PBE+D3(BJ) run on ordered BiSbS1.5Te1.5 (Cm) finished: lattice parameter a = 20.00 Å, lattice constant b = 4.156 Å, unit cell dimension c = 7.086 Å, theoretical density = 6.537 g/cm³, mean nearest-neighbour (NN) spacing = 2.777 Å, conventional unit cell angle β = 100.3 deg
PBEsol0 run on ordered Ge0.375Si0.625 (Amm2), under biaxial strain of +4.5% in the (001) plane, other dimensions fixed finished: calculated minimum direct energy gap = 1.467 eV
DFT (PBEsol) run on In2Ga3AlSb6 (Pmm2), (100) in-plane biaxial strain of +1.2% finished: avg. in-plane stress (+ = tension) = 1.031 GPa
DFT-LDA run on Ti4NbN5 (R-3m), uniaxially strained by -1.5% along [0001] finished: lattice parameter a = 2.986 Å, unit cell dimension c = 36.13 Å, theoretical density = 6.327 g/cm³, mean nearest-neighbour (NN) spacing = 2.092 Å, d_min(Ti–first shell) = 2.077 Å, longest Ti bond length in the first coordination shell = 2.096 Å
r2SCAN meta-GGA run on Cu4MnFe3O8 (R-3m) finished: net spin moment = 0.06 μB per atom
DFT (PBE) run on antifluorite sodium selenide finished: lattice parameter a = 6.837 Å, theoretical density = 2.596 g/cm³, mean nearest-neighbour (NN) spacing = 2.961 Å, d_min(Se–first shell) = 2.961 Å, longest Se bond length in the first coordination shell = 2.961 Å [expt.: a = 6.823 Å (antifluorite), density 2.625 g/cm³ (C1)]
HSE03 run on YGdO3 (P3m1) finished: largest atomic spin magnetic moment = 6.842 μ_B
DFT (PBE) run on TaNb6N7 (P-6m2), (0001) in-plane biaxial strain of -2.4% finished: mean atomic volume = 10.5 Å³ per atom
DFT (PBEsol) run on Pd2Au3Cu2Si3 (P2/m), uniaxially strained by +0.8% along [010] finished: longest Cu bond length in the first coordination shell = 2.860 Å, average lateral strain = -0.367 %
DFT-LDA run on zirconium nitride (P6_3/mmc) (remark: without LO-TO splitting) finished: top zone-centre optical mode = 473 cm⁻¹
MACE-MPA-0+D3(BJ) (machine-learned potential) run on TiSn3Se8 (P-3m1) finished: single-crystal elastic constant C44 = 7.75 GPa, Hill-averaged Poisson ratio = 0.216
r2SCAN+rVV10 run on ruthenium diboride (Pmmn) finished: electronic DOS in a window of about ±0.2 eV centered on the Fermi energy = 0.195 states/eV per atom
DFT (PBE) run on TiTaNbCo9 (P4mm), (100) in-plane biaxial strain of +0.8% finished: electronic DOS in a window of about ±0.4 eV centered on the Fermi energy = 1.208 states/eV per atom, strain energy Es = 1.532 meV atom⁻¹, avg. in-plane stress (+ = tension) = 2.782 GPa
DFT (PBE) run on KLaBiTaO6 (P4mm) finished: enthalpy of formation = -2.45 eV atom⁻¹
revPBE run on c-silicon finished: calculated minimum direct energy gap = 2.565 eV [expt.: smallest direct gap 3.4 eV (298 K, at Γ)]
DFT (PBEsol) run on Al2AsPO8 (I-4), (001) in-plane biaxial strain of +2.4% finished: mean atomic volume = 16.7 Å³ per atom
DFT (PBEsol) run on SnGe3Se4 (C2/m), -0.5% biaxial strain in the (001) plane finished: calculated band gap Eg = 0.00 eV
DFT (PBE) run on CuNiS2 (P-6m2) finished: net spin moment = 0.02 μB per atom
r2SCAN meta-GGA run on CdSnPAs (R3m) (remark: doubtful) finished: electronic DOS in a window of about ±0.2 eV centered on the Fermi energy = 0.048 states/eV per atom
PET-OMAD-S (machine-learned potential) run on GaAlO3 (R32), under 2.5 GPa finished: mean atomic volume = 9.0 Å³ per atom
DFT (PBE) run on B2 PdMn (Pm-3m), (110) in-plane biaxial strain of -1.5% finished: electronic DOS in a window of about ±0.4 eV centered on the Fermi energy = 0.581 states/eV per atom, largest atomic spin magnetic moment = 3.764 μ_B [expt.: unstrained PdMn (CuAuI type, P4/mmm): ordered moment 4.4 μB (for Mn, 298 K, neutron diffraction)]
DFT (PBEsol) run on Al3As2Sb (Imm2) finished: me* = 0.32 m_e
PET-OMat-S (machine-learned potential) run on Si5GeP8 (Pm) (remark: without LO-TO splitting) finished: top zone-centre optical mode = 529 cm⁻¹
r2SCAN meta-GGA run on 2H delafossite copper aluminum oxide, under biaxial strain of +2.4% in the (0001) plane, other dimensions fixed finished: strain energy Es = 13.45 meV atom⁻¹, avg. in-plane stress (+ = tension) = 8.604 GPa
DFT (PBEsol) run on Mg2PdZn (P4/mmm), uniaxially strained by +0.5% along [001] finished: mean atomic volume = 16.3 Å³ per atom
PET-OMAD-S (machine-learned potential) run on ZrS2 (P21/c), +1.5% uniaxial strain along [001] finished: mean atomic volume = 20.0 Å³ per atom
SevenNet-l3i5 (machine-learned potential) run on B1 lead telluride finished: mean atomic volume = 35.4 Å³ per atom [expt.: volume 33.61 Å³/atom (298 K, diffraction)]
DFT-LDA run on TlGaPAs (Pmm2) finished: enthalpy of formation = -0.07 eV atom⁻¹
DFT (PBEsol) run on Mg3CoF8 (Cmmm) finished: lattice parameter a = 6.547 Å, lattice constant b = 6.568 Å, unit cell dimension c = 6.157 Å, theoretical density = 3.560 g/cm³, mean nearest-neighbour (NN) spacing = 1.988 Å, d_min(F–first shell) = 1.981 Å
DFT (PBEsol) run on RuCo2PtSi8 (Pmmm), under 12 GPa finished: mean atomic volume = 13.0 Å³ per atom
MACE-MPA-0 (machine-learned potential) run on AsTaS4 (Cmmm) finished: mean atomic volume = 21.5 Å³ per atom
PBE+D3 run on Li5BiO (F-43m) finished: calculated minimum direct energy gap = 0.164 eV